With MACE-MPA-0 (machine-learned potential), we obtain for cubic Ti3InN4 (Pm-3m, No. 221) a bulk modulus B0 of 250 GPa.
With WC, we obtain for hexagonal KSrCO3F (P-6m2, No. 187) (ε_biax = -2% in the (0001) plane) a computed band-gap energy of 4.3 eV. In experiments on unstrained KSrCO3F (P-6m2), the optical gap is 6.36 eV (single crystal, UV transmission cut-off wavelength).
Calculations on lonsdaleite elemental silicon (ε_biax = -1% in the (10-10) plane) with DFT (PBE) (remark: doubtful: the gap is so narrow that the bands may be inverted) yield an electron band mass of 0.28 mₑ. Experiment gives unstrained Si (phase not stated) an electron mass of 0.19 m_e (smallest effective mass).
With DFT (PBEsol), we obtain for a two-dimensional (2D) nanosheet of ScTeCl (+1% uniaxial strain along the shortest lattice vector) a directional harmonic mean hole mass ⟨1/mh*⟩⁻¹ of 1.525 mₑ, an E_strain of 0.112 meV per atom and a σ2D (uniaxial, tensile positive) of 0.100 N/m.
With DFT (PBE), we obtain for monoclinic Nb2CoInS2 (Pm, No. 6) a length of lattice vector a of 5.252 Å, a lattice parameter b of 3.288 Å, a lattice constant c of 6.137 Å, a density ρ of 7.044 g/cm³, a mean distance to the closest neighbouring atom of 2.349 Å and a lattice parameter β (conventional cell) of 109.5 deg.
With DFT (PBE), we obtain for orthorhombic Nb2RuIrO8 (Cmmm, No. 65) (-3% uniaxial strain parallel to [010]) a length of lattice vector a of 6.566 Å, a lattice parameter b of 6.473 Å, a lattice constant c of 6.349 Å, a density ρ of 7.472 g/cm³, a mean distance to the closest neighbouring atom of 1.999 Å and a shortest O–neighbor distance in the first coordination shell of 1.987 Å.
With r2SCAN meta-GGA, we obtain for tetragonal KNa2AuO2 (I4mm, No. 107) (remark: doubtful) a directional harmonic mean hole mass ⟨1/mh*⟩⁻¹ of 2.143 mₑ.
Calculations on rhombohedral ordered PbSe0.5Te0.5 (R-3m, No. 166) (ε_biax = -1% in the (0001) plane) with DFT (PBEsol) yield a volume of 31 Å3/atom.
With mBJ, we obtain for monoclinic Na3Cu5O4 (Cm, No. 8) a computed band-gap energy of 1.3 eV.
Calculations on monoclinic ZrPtS4 (P2/m, No. 10) (+2.4% uniaxial strain parallel to [010]) with PBE+D3(BJ) yield a longest center-to-vertex distance in the S coordination polyhedron of 2.567 Å and a mean strain normal to the load axis of -0.767 %.
With r2SCAN meta-GGA, we obtain for monoclinic ordered Ga0.5Al1.5O3 (Cm, No. 8) a computed band-gap energy of 4.3 eV. In experiments on Ga0.5Al1.5O3 (alloy, R-3c), the band gap is 7.88 eV (film, XPS energy-loss onset).
With DFT (PBEsol), we obtain for BaSrSi4 (P2/m) a D(E) averaged from about 0.2 eV below to about 0.2 eV above EF of 0.280 states/eV per atom.
With SevenNet-l3i5 (machine-learned potential), we obtain for Fe3Co (Cmmm) (-1.5% uniaxial strain along [010]) a volume of 11 Å3/atom.
Calculations on 2H-CuInO2 (P63/mmc) (-3.6% biaxial strain in the (0001) plane, other dimensions held) with DFT-LDA (remark: without LO-TO splitting) yield a highest-frequency Γ mode without LO–TO splitting of 800 cm⁻¹. Experimentally, unstrained CuInO2 (3-layer polytype, R-3m) has a highest zone-centre phonon of 678 cm⁻¹ (powder, Raman).
Calculations on rhombohedral Li2NbBiO6 (R3, No. 146) (ε_biax = +2% in the (0001) plane) with DFT (PBEsol) yield a length of lattice vector a of 5.493 Å, a lattice constant c of 30.54 Å, a density ρ of 5.141 g/cm³, a mean distance to the closest neighbouring atom of 1.964 Å, a shortest O–neighbor distance in the first coordination shell of 1.848 Å and a longest center-to-vertex distance in the O coordination polyhedron of 2.332 Å.
With rigid-ion Morse (force field), we obtain for θ-aluminium oxide (C2/m, No. 12) (ε_biax = -1.6% in the (001) plane) a volume of 9 Å3/atom. Experimentally, unstrained Al2O3 (C2/m) has a volume of 9.37 Å³/atom (diffraction).
Calculations on Ga3SbN4 (Amm2) with DFT (PBE) yield a D(E) averaged from about 0.2 eV below to about 0.2 eV above EF of 0.236 states/eV per atom.
With MACE-MPA-0 (machine-learned potential), we obtain for Na2TaNbO6 (Pm) (remark: doubtful) a formation energy per atom of -2.7 eV/atom.
Calculations on orthorhombic YReOs2Si2 (Cmmm, No. 65) with PET-OMat-S (machine-learned potential) yield a Voigt–Reuss–Hill shear modulus of 67.44 GPa, an E_VRH of 183.1 GPa, a Poisson's ratio (Voigt–Reuss–Hill average) of 0.357, a longitudinal sound velocity vl (polycrystalline) of 5.052 km s⁻¹, a polycrystalline transverse sound velocity of 2.380 km s⁻¹ and a ΘD (elastic) of 313.0 K.
Calculations on tetragonal LaNiCoGe2 (I-4m2, No. 119) with RPBE yield a D(E) averaged from about 0.2 eV below to about 0.2 eV above EF of 0.642 states/eV per atom, a near-EF spin polarization of -7.34 % and a maximum spin magnetic moment on a single atom of 0.983 Bohr magnetons.
With PBE+D3(BJ), we obtain for trigonal elemental selenium (Se) (P3_121, No. 152) (ε_biax = -1% in the (0001) plane) a length of lattice vector a of 4.017 Å, a lattice constant c of 5.161 Å, a density ρ of 5.456 g/cm³, a mean distance to the closest neighbouring atom of 2.448 Å, a shortest Se–neighbor distance in the first coordination shell of 2.448 Å and a longest center-to-vertex distance in the Se coordination polyhedron of 2.448 Å. Experimentally, unstrained Se (gray, hexagonal, P3121) has a density of 4.809 g/cm³. Experimentally, unstrained Se (γ, P3121) has a = 4.36, c = 4.96 Å.
With DFT (PBEsol), we obtain for D022 TaAl3 (I4/mmm) (remark: without LO-TO splitting) a highest-frequency Γ mode without LO–TO splitting of 360 cm⁻¹.
Calculations on MgZnO2 (Pm) with GLLB-SC (remark: doubtful) yield a directional harmonic mean hole mass ⟨1/mh*⟩⁻¹ of 1.097 mₑ.
With rev-vdW-DF2, we obtain for hexagonal ordered Ta0.5Nb0.5STe (P-6m2, No. 187) a D(E) averaged from about 0.2 eV below to about 0.2 eV above EF of 1.069 states/eV per atom.
With PET-OMat-S (machine-learned potential), we obtain for trigonal Pb3HfZr2Se9 (P3m1, No. 156) (1 GPa) a volume of 30 Å3/atom.
Calculations on SbBPAs (R3m) with DFT-LDA yield a volume of 18 Å3/atom.
Calculations on zinc blende gallium(III) nitride with r²SCAN+D4 yield a volume of 11 Å3/atom. Experiment gives GaN (P63mc) a volume of 11.52 Å³/atom (diffraction).
With DFT (PBEsol), we obtain for orthorhombic Tl3NbS2Se2 (Fmm2, No. 42) (ε_biax = -2.4% in the (001) plane) a longest center-to-vertex distance in the Tl coordination polyhedron of 4.010 Å and a relative change in the (001) interplanar spacing of 1.500 %.
With DFT (PBE), we obtain for a two-dimensional (2D) nanosheet of indium(II) sulfide (InS) an electron affinity of 4.7 eV.
Calculations on rhombohedral ZnHfO3 (R3c, No. 161) with SevenNet-0 (machine-learned potential) yield an elastic stiffness c44 of 70.18 GPa, a Poisson's ratio (Voigt–Reuss–Hill average) of 0.326, a longitudinal sound velocity vl (polycrystalline) of 5.821 km s⁻¹, a polycrystalline transverse sound velocity of 2.959 km s⁻¹ and a ΘD (elastic) of 433.3 K.
Calculations on monoclinic Ta2V3CN4 (Cm, No. 8) with DFT (PBEsol) yield a formation energy per atom of -1.1 eV/atom.
With DFT (PBE), we obtain for a two-dimensional (2D) nanosheet of SnSb2Te4 an average in-plane Young's modulus of the sheet of 72.09 N/m.